Simulation summary

Stillinger-Weber (force field) run on Cd₃SeTe₂ (#186) finished: lowest optical phonon at the zone centre (negative if imaginary) = 26.98 cm⁻¹
PBEsol run on barium peroxide (#65) finished: energy relative to the I4/mmm structure = 128.5 meV/atom
PBE run on dhcp aluminum finished: density of states within about 0.2 eV of the Fermi level = 0.414 states/eV per atom, energy relative to the fcc structure = 13.67 meV/atom
PW91 run on WTiLi₂O₆ (#146) (remark: doubtful) finished: mean electron effective mass = 2.86 electron masses
PBEsol run on Sn₂AuLi (#164), -1.5% uniaxial deformation along [0001], cell otherwise fixed finished: density of states within about 0.2 eV of the Fermi level = 0.350 states/eV per atom, mean Fermi velocity = 9.967 10⁵ m/s, uniaxial stress, positive in tension = -1.045 GPa
PBEsol run on InAgSi (#107) finished: density = 7.426 g/cm³, mean distance to the nearest neighbour = 2.840 Å, lattice constant a = 3.031 Å, lattice constant c = 12.21 Å
PBE run on Al₂RuCo (#123), +3% uniaxial deformation along [001], cell otherwise fixed finished: density of states within about 0.2 eV of the Fermi level = 0.565 states/eV per atom, mean Fermi velocity = 3.902 10⁵ m/s, energy relative to the unstrained cell = 10.45 meV/atom, uniaxial stress, positive in tension = 8.583 GPa
PET-OMat-S (machine-learned potential) run on Te (C2/m) (remark: doubtful: it relaxed to a cell whose proportions differ from the given one's by over 8%) finished: volume = 33.6 Å³ per atom [experiment: Te (P3121): volume 34.00 Å³/atom (diffraction)]
PET-OMat-S (machine-learned potential) run on NbBiLi₂O₆ (#225) finished: volume = 13.6 Å³ per atom
MEAM (force field) run on MnCo3 (P4/mmm), +1% biaxial strain in the (001) plane finished: energy relative to the unstrained cell = 0.655 meV/atom, mean in-plane stress, positive in tension = 0.992 GPa
rSCAN run on CuAu-I-type platinum manganese finished: net magnetic moment = 0.00 μB per atom
PBEsol run on Ti₂SrPbO₆ (#123) finished: volume = 11.9 Å³ per atom
PBEsol run on InAl2GaO6 (R3) finished: formation energy = -2.39 eV per atom
PBE run on La₂Be₃Sb₄ (#187) finished: volume = 29.7 Å³ per atom
PBEsol run on VTaC₂ (#123) finished: elastic Debye temperature = 706.3 K
revPBE run on beta-lithium aluminide finished: density of states within about 0.2 eV of the Fermi level = 0.182 states/eV per atom, mean Fermi velocity = 5.432 10⁵ m/s